First-principles data

## S8 Sn3 W1 [#166], (0001) biaxial strain, ε = -2.4%
GGA-PBE results
computed band gap: 0.00 eV

## Ge2Si [P3m1]
PET-OMat-S (machine-learned potential) results
remark: without LO-TO splitting
top zone-centre optical mode: 390 cm-1

## Co1 Ir1 Ti1 [#74]
SevenNet-l3i5 (machine-learned potential) results
Hill shear modulus: 61.77 GPa
Young's modulus (Voigt–Reuss–Hill average): 168.2 GPa
polycrystalline Poisson's ratio ν (Hill average): 0.362
v_L (polycrystal): 4.923 km s⁻¹
polycrystalline transverse sound velocity: 2.292 km s⁻¹
Debye temperature (elastic): 318.2 K

## chromium diselenide (CrSe2) [#227]
rev-vdW-DF2 results
average volume per atom: 20.3 Å3/atom

## Bi3 Ge1 Sc1 Te7 [#156]
r²SCAN+rVV10 results
formation enthalpy: -0.46 eV atom⁻¹

## Au1 Ga1 S1 Se1, 2D sheet
PBE+D4 results
DOS within ~0.2 eV of E_F: 0.566 states/eV per atom

## hafnium germanate (HfGeO4) [#119]
AM05 results
remark: without LO-TO splitting
top zone-centre optical mode: 734 cm-1

## CsCl-type SiRu [#221], under an applied pressure of 3 GPa
optB88-vdW results
average volume per atom: 12.7 Å3/atom

## ordered Mg0.375Cd0.125Zn0.5Te [#6]
MACE-MPA-0 (machine-learned potential) results
lowest zone-centre optic mode frequency (negative when imaginary): 27.64 cm-1

## cadmium metastannate (CdSnO3) [#155]
PBE+D3(BJ) results
average volume per atom: 13.4 Å3/atom

## cubic yttrium oxyfluoride [#216]
WC results
computed minimum direct band gap: 5.775 eV
expt.: YOF (R-3m): band gap 7.2 eV (powder)

## boron antimonide (BSb), 2D sheet
GGA-PBEsol results
remark: without LO-TO splitting
top zone-centre optical mode: 725 cm-1

## Al2 Pd3 Ti1 [#164]
GGA-PBEsol results
DOS within ~0.2 eV of E_F: 0.380 states/eV per atom

## Cu1 Ir1 Ni1 [#156]
GGA-PBE results
average volume per atom: 12.8 Å3/atom

## zinc-blende CdTe [F-43m], +1.2% uniaxial strain along [001]
rSCAN results
computed band gap: 1.08 eV
expt.: unstrained CdTe (F-43m): band gap 1.44 eV (298 K)

## potassium niobate (KNbO3) [#38], -2.25% biaxial strain parallel to (100), zero out-of-plane strain
revPBE results
remark: doubtful: it includes the strain energy of another functional's geometry
elastic strain energy: 44.16 meV atom⁻¹

## Bi5SbSeTe8, sheet, +2% biaxial strain in its plane
PET-MAD-S 1.6 (machine-learned potential) results
elastic strain energy: 4.986 meV atom⁻¹
average in-plane stress (tensile positive): 1.175 N/m

## Hf2TiGeO8 [P2]
r2SCAN meta-GGA results
formation enthalpy: -3.20 eV atom⁻¹

## 2H-tungsten ditelluride [#194], +1.5% uniaxial deformation along [1-100]
HSE06@PBE results
computed minimum direct band gap: 1.349 eV

## Sr3Pt2O7 [C2/m]
r2SCAN meta-GGA results
remark: doubtful: it includes the strain energy of another functional's geometry
formation enthalpy: -1.88 eV atom⁻¹

## zinc chloride (ZnCl2) [#166]
LDA+U results
remark: doubtful
harmonic mean of the directional hole effective masses: 1.512 m_e

## Al1 F7 Mn1 Na2 [#74]
PBE+U results
average volume per atom: 13.2 Å3/atom

## Hf2 N4 Nb1 Ti1 [#65]
r2SCAN meta-GGA results
average volume per atom: 10.9 Å3/atom

## palladium ditelluride (PdTe2) [#205]
PET-MAD-S 1.6 (machine-learned potential) results
remark: without LO-TO splitting
top zone-centre optical mode: 137 cm-1